DFT results

## Al2AsSb in I-42d
DFT-PBEsol results
remark: without LO-TO splitting
top zone-centre optical mode: 358 1/cm

## Sc₆AlN₇ in Immm, -1.6% equibiaxial strain in (001)
PET-OMAD-S (machine-learned potential) results
remark: without LO-TO splitting
top zone-centre optical mode: 706 1/cm

## TaPd2 in Immm, +3.6% biaxial strain in the (001) plane, other dimensions held
PET-OMat-S (machine-learned potential) results
remark: without LO-TO splitting
top zone-centre optical mode: 179 1/cm

## CsLi₂F₃ in Immm
PET-MAD-S 1.6 (machine-learned potential) results
remark: without LO-TO splitting
top zone-centre optical mode: 435 1/cm

## ScPd₄CuGa₂ in P4/mmm
DFT-PBEsol results
remark: without LO-TO splitting
top zone-centre optical mode: 271 1/cm

## Zr₆C₂O in P-31m
MACE-MPA-0 (machine-learned potential) results
remark: without LO-TO splitting
top zone-centre optical mode: 515 1/cm

## calcium perrhenate in P-3m1, in the CaMn₂O₈ lattice
PET-OMat-S+D3(BJ) (machine-learned potential) results
remark: without LO-TO splitting
top zone-centre optical mode: 1032 1/cm

## B2 CoGa in Pm-3m, +1% equibiaxial strain in (111)
DFT (LDA) results
remark: without LO-TO splitting
top zone-centre optical mode: 258 1/cm

## VNO2F6 in Cmmm, at 1 GPa
vdW-DF2 results
remark: without LO-TO splitting
top zone-centre optical mode: 2191 1/cm

## MnZn₁₂ in Im-3, in the MnAl₁₂ lattice
DFT-r2SCAN results
remark: doubtful; without LO-TO splitting
top zone-centre optical mode: 214 1/cm

## RbKTe in P4/nmm
PBEsol+D3 results
remark: without LO-TO splitting
top zone-centre optical mode: 143 1/cm

## iron monoboride in Cmcm, -1.2% equibiaxial strain in (001)
MACE-MPA-0 (machine-learned potential) results
remark: without LO-TO splitting
top zone-centre optical mode: 706 1/cm

## Ga₂AlB₃N₂P₄ in Cm
PET-MAD-S 1.6 (machine-learned potential) results
remark: without LO-TO splitting
top zone-centre optical mode: 908 1/cm

## CsKPdCl₄ in Pmmm, +1.5% equibiaxial strain in (001)
DFT-PBEsol results
remark: without LO-TO splitting
top zone-centre optical mode: 331 1/cm

## TiNb₂GaC₃ in R3m
DFT-PBEsol results
remark: without LO-TO splitting
top zone-centre optical mode: 647 1/cm

## silver indium diselenide in R-3m, ε_[1-100] = -0.75%, uniaxial
DFT-r2SCAN results
remark: without LO-TO splitting
top zone-centre optical mode: 176 1/cm
experiment: unstrained AgInSe2 (I-42d): highest zone-centre phonon = 219 cm⁻¹ (single crystal, polarised far-infrared reflectivity at room temperature)

## LuScTi₄Co₆ in I4/mmm, at p = 5 GPa
DFT-PBEsol results
remark: without LO-TO splitting
top zone-centre optical mode: 308 1/cm

## AgCuHgSiSe4 in I-4
DFT-r2SCAN results
remark: without LO-TO splitting
top zone-centre optical mode: 397 1/cm

## ZrMnCoGe in F-43m
DFT-PBEsol results
remark: without LO-TO splitting
top zone-centre optical mode: 247 1/cm

## α-tellurium(IV) oxide in P4₁2₁2, -3% equibiaxial strain in (110)
DFT-r2SCAN results
remark: without LO-TO splitting
top zone-centre optical mode: 778 1/cm
experiment: unstrained TeO2 (P43212): highest zone-centre phonon = 786 cm⁻¹ (single crystal, 85 K, Raman scattering)

## strontia in P4₂/mnm
DFT-PBEsol results
remark: without LO-TO splitting
top zone-centre optical mode: 435 1/cm
experiment: SrO (Fm-3m): highest zone-centre phonon = 224.2 cm⁻¹ (TO mode)

## BaPdCuGa in R3m
DFT-PBEsol results
remark: without LO-TO splitting
top zone-centre optical mode: 209 1/cm

## ordered CuIn₀.₅Ga₀.₅Se₀.₅Te₁.₅ in P1, at p = 6 GPa
DFT-HSE06 results
remark: without LO-TO splitting
top zone-centre optical mode: 253 1/cm

## Cs₂KLa₃Te₆ in C2/m
DFT-r2SCAN results
remark: without LO-TO splitting
top zone-centre optical mode: 142 1/cm